## Mg2ZnHgSSe3 [Pm], at 1 GPa
DFT (PBEsol) results
conduction-band effective mass: 0.10 m_0

## monoclinic NiNbTa2Zr2 [C2/m]
DFT (r2SCAN) results
cell volume per atom: 19 Å³ per atom

## tetragonal SnFeLaN [P4/nmm], (100)-layered antiferromagnetic order
DFT (r2SCAN) results
net spin moment: 0.0 μB/atom

## trigonal InCu3AuAg [P3m1]
DFT (r2SCAN) results
cell volume per atom: 15 Å³ per atom

## trigonal Hf2KCl6 [P-31m]
hybrid DFT (HSE06) results
theoretical band gap E_g: 0.0 eV

## monoclinic NiPt3Mo [C2/c]
vdW-DF-cx results
DOS within ~0.2 eV of E_F: 0.998 states/eV per atom

## rhombohedral Zr6CBi [R-3], in the unit cell of Zr6CSb
DFT (r2SCAN) results
DOS within ~0.2 eV of E_F: 0.522 states/eV per atom
shear modulus (VRH average): 58.08 GPa
modulus of elasticity (Hill average): 149.5 GPa
elastic constant C11: 196.6 GPa
elastic constant C12: 70.18 GPa
elastic constant C13: 79.85 GPa

## trigonal Pt4NbS6Se4 [P3m1]
rev-vdW-DF2 results
ΔE_f: -0.5 eV atom⁻¹

## orthorhombic C8H6Br2N2 [Pca21]
HSE06+D3 results
theoretical band gap E_g: 4.1 eV

## CaRuPb2O6 [R3], R3 order with 71% unlike pairs
DFT (r2SCAN) results
net spin moment: 0.2 μB/atom

## orthorhombic Pb2Cd2SSe2Te [Amm2]
hybrid DFT (HSE06) results
remark: doubtful
hole eff. mass (directional harmonic avg.): 0.664 m_0

## NiAs-type TiSe [P63/mmc]
DFT (r2SCAN) results
cell volume per atom: 17 Å³ per atom
observed: volume 17.06 Å³/atom (diffraction)

## SnAlF5 [Immm]
optB88-vdW results
remark: doubtful: it includes the strain energy of another functional's geometry
ΔE_f: -3.2 eV atom⁻¹

## SrCuSF [P4/nmm], -3.6% uniaxial strain along [001]
DFT (r2SCAN) results
conduction-band effective mass: 0.36 m_0

## tetragonal Zn3CuPt4 [I4/mmm], (110) in-plane biaxial strain of -1.5%
SOGGA results
DOS within ~0.2 eV of E_F: 0.273 states/eV per atom

## monoclinic TaRbCl6 [C2/m]
PET-OMat-S (machine-learned potential) results
cell volume per atom: 33 Å³ per atom

## tetragonal Pd6FeMg [P4/mmm], (001) in-plane biaxial strain of -2%
MVS results
DOS within ~0.2 eV of E_F: 0.779 states/eV per atom
electron spin polarization in an energy window around E_F: -28.05 %
largest local spin magnetic moment μ_spin: 3.469 μB

## hexagonal Pt2Si3 [P63/mmc], at p = 4 GPa
DFT (PBEsol) results
cell volume per atom: 15 Å³ per atom

## triclinic B5P2AsSb2 [P1], P1 ordering, 56% unlike pairs
LAK results
remark: doubtful: it includes the strain energy of another functional's geometry
ΔE vs. C2 order: 6.660 meV per atom

## cubic UNaO3 [Pm-3m]
LDA+U results
B_0: 149 GPa

## rhombohedral AlRuIn2O6 [R-3], in the unit cell of Bi2RuAlO6
hybrid DFT (HSE06) results
largest local spin magnetic moment μ_spin: 0.895 μB

## tetragonal SnNiPt2 [P4/mmm]
DFT (r2SCAN) results
DOS within ~0.2 eV of E_F: 0.400 states/eV per atom
Fermi velocity averaged over the Fermi surface: 2.358 10⁵ m/s
shear modulus (VRH average): 78.14 GPa
modulus of elasticity (Hill average): 208.7 GPa
elastic constant C11: 294.7 GPa
elastic constant C12: 169.3 GPa

## orthorhombic Al3InP4 [Amm2], (100) in-plane biaxial strain of -1%
DFT (PBEsol) results
theoretical band gap E_g: 1.3 eV

## monoclinic GaCoMn4 [C2/m]
PET-OMat-S (machine-learned potential) results
ΔE_f: -0.1 eV atom⁻¹

## In7P2As2Sb3 [R3m]
MACE-MPA-0 (machine-learned potential) results
ΔE_f: -0.2 eV atom⁻¹

## hexagonal β-CuCNS, uniaxially strained by -3% along [11-20]
hybrid DFT (HSE06) results
lattice constant a: 3.906 angstrom
cell length c: 10.96 angstrom
density ρ: 2.855 g/cm^3
mean nearest-neighbour distance: 1.475 angstrom
minimum first-shell coordination distance d_min of C: 1.161 angstrom
longest C–X distance (X = first-shell neighbor): 1.161 angstrom
observed: unstrained CuCNS (P63mc): a = 3.85, c = 10.938 Å; unstrained CuCNS (phase not stated): density 2843 kg/m³ (298 K)

## PrNi5 [P6/mmm]
PBEsol+SOC results
remark: doubtful
net spin moment: 0.0 μB/atom

## rhombohedral W2S3Se [R3m], (0001) in-plane biaxial strain of -1.2%
rVV10 results
strain energy per atom: 4.502 meV per atom
average in-plane normal stress (+ tensile, − compressive): -3.178 GPa

## tetragonal Ga3Co4Mo [I4/mmm]
DFT (PBEsol) results
ΔE_f: -0.2 eV atom⁻¹

## tetragonal NbSrNO2 [P4/mmm]
MN12-SX results
theoretical minimum direct energy gap: 1.447 eV
observed: NbSrNO2 (alloy, I4/mcm): band gap 1.9 eV (optical absorption edge)

## rhombohedral SnCdK2Br6 [R3]
DFT (r2SCAN) results
cell volume per atom: 35 Å³ per atom

## tetragonal Zn4CoMn5 [P4/mmm]
PET-OMat-S (machine-learned potential) results
remark: doubtful: it relaxed to a cell whose proportions differ from the given one's by over 8%
elastic constant C44: 98.32 GPa
Poisson's ratio from the Hill-averaged bulk and shear moduli: 0.294
longitudinal acoustic velocity (polycrystalline average): 4.599 km/s
transverse acoustic velocity v_T in polycrystalline form: 2.484 km/s
elastic-constant Debye temperature T_D: 347.6 K